Computed values

BAs [P-6m2], sheet, 2 layers
functional: HSE06@PBE
remark: doubtful: the k-mesh, or the interpolation on it, may be too coarse
VBM depth below vacuum: 5.21 eV

SiGe [R-3m]
functional: DFT (LDA)
ΔH<sub>f</sub>: 0.01 eV atom⁻¹

Na2AgCuI4 [P-42m]
functional: DFT-PBEsol
electron effective mass: 0.24 mₑ

AuInSn [R-3m], (0001) surface, 15.3 Å film
functional: DFT-r2SCAN
γ<sub>surf</sub>: 0.41 J/m2

MgBrI [P3m1], isolated sheet, 3-layer-thick film
functional: DFT (LDA)
cleaving energy: 0.12 J/m2

IrNiGaBi [Pmn2<sub>1</sub>], (100)-oriented surface, 7.8 Å slab
functional: DFT-PBEsol
electronic density of states near the Fermi level (within about 0.2 eV): 0.576 states/eV per atom

ScAlN2 [P-6m2], neutral Sc vacancy, 48-atom cell
functional: DFT (LDA)
remark: doubtful: the moment doesn't fit the electron count, so bands are partly filled on this k-mesh
total spin moment m<sub>s</sub> of the cell: 0.674 μ_B
largest single-site spin moment (m<sub>max</sub>): 0.042 μ_B

TiWAl<sub>4</sub> [Amm2], neutral titanium vacancy (V<sub>Ti</sub>), 36-atom supercell
functional: DFT-PBE
electronic density of states near the Fermi level (within about 0.4 eV): 0.557 states/eV per atom

RuIrSi<sub>4</sub> [R-3m], (11-20)-oriented surface, 3.8 Å slab
functional: DFT-PBEsol
E<sub>vac</sub> − E<sub>F</sub>: 4.81 eV

In3PSb2 [P3m1], neutral Sb vacancy (site 1 of 2), 24-atom cell, from the pure elements
functional: DFT-PBEsol
remark: doubtful: it includes the strain energy of another functional's geometry
E<sub>form</sub>: 2.31 eV

Cd<sub>8</sub>Zn<sub>4</sub>Se<sub>5</sub>S<sub>3</sub>Te<sub>4</sub> [P1]
functional: PET-MAD-S 1.6 (machine-learned potential)
G<sub>Hill</sub>: 17.28 GPa
polycrystalline Young's modulus (Hill): 46.42 GPa
maximum zone-centre vibrational frequency of the computational cell: 289.4 cm-1
energy relative to the composition-weighted average of Cd<sub>2</sub>ZnSe<sub>2</sub>Te and Cd<sub>2</sub>ZnS<sub>2</sub>Te in their Cm forms: -2.184 meV per atom

MnZn5O6 [P3m1], Ga substituting for Zn (site 4 of 5), 6.67% Ga
functional: DFT-PBE
total spin moment m<sub>s</sub> of the cell: 14.96 μ_B
largest single-site spin moment (m<sub>max</sub>): 3.917 μ_B

HfSSe [P3m1], (0001) biaxial strain, ε<sub>∥</sub> = +1.5%
functional: PBE+D3(BJ)
computed maximum gap around the Fermi energy: 0.710 eV
computed energy separation between the highest filled and lowest empty states: 0.710 eV

SiGeN2O [P21]
functional: DFT (LDA)
remark: doubtful: it includes the strain energy of another functional's geometry
energy relative to the composition-weighted average of Si<sub>2</sub>N<sub>2</sub>O and Ge<sub>2</sub>N<sub>2</sub>O in their Cmc21 forms: 2.116 meV per atom

HInO<sub>2</sub> [Pmn2<sub>1</sub>], (100)-oriented surface, 6.6 Å slab
functional: DFT-PBE
CBM depth below vacuum: 4.88 eV

AlTaO<sub>4</sub> [Pbcn], (010)-oriented surface, 16.9 Å slab
functional: DFT-PBEsol
γ<sub>surf</sub>: 1.38 J/m2

MoSe<sub>2</sub>, iron substitutional on molybdenum (Fe<sub>Mo</sub>) in a sheet, dopant: Fe, 25%
functional: DFT-HSE06
remark: doubtful: the k-points may have missed a band edge, or a crossing of bands
CBM depth below vacuum: 4.98 eV

InGaAlP<sub>3</sub> [P3m1], (11-20)-oriented surface, 7.9 Å slab
functional: HSE03
VBM depth below vacuum: 5.79 eV

HfNbO4 [Pmmn]
functional: optB86b-vdW
remark: doubtful
electronic density of states near the Fermi level (within about 0.4 eV): 0.512 states/eV per atom

LaCuOSe [P4/nmm]
functional: DFT-HSE06
computed direct band gap: 2.719 eV
expt.: band gap = 2.8 eV (powder, diffuse reflectance absorption edge)

ScNbC<sub>2</sub> [R-3m]
functional: DFT-PBEsol
remark: without LO-TO splitting
highest optical phonon frequency at Γ: 696 cm-1

NbAs<sub>2</sub> [C2/m], (100)-oriented surface, 16.4 Å slab
functional: rSCAN
E<sub>vac</sub> − E<sub>F</sub>: 4.93 eV

CuNiS<sub>2</sub> [P3m1], manganese substitutional on nickel (Mn<sub>Ni</sub>) (site 3 of 3), 1-in-9 replacement
functional: DFT-PBE
remark: doubtful: it includes the strain energy of another functional's geometry
substitution energy E<sub>sub</sub>: -0.60 eV

MgSnAs2 [R3m]
functional: DFT-PBEsol
cell volume per atom: 27.6 Å^3/atom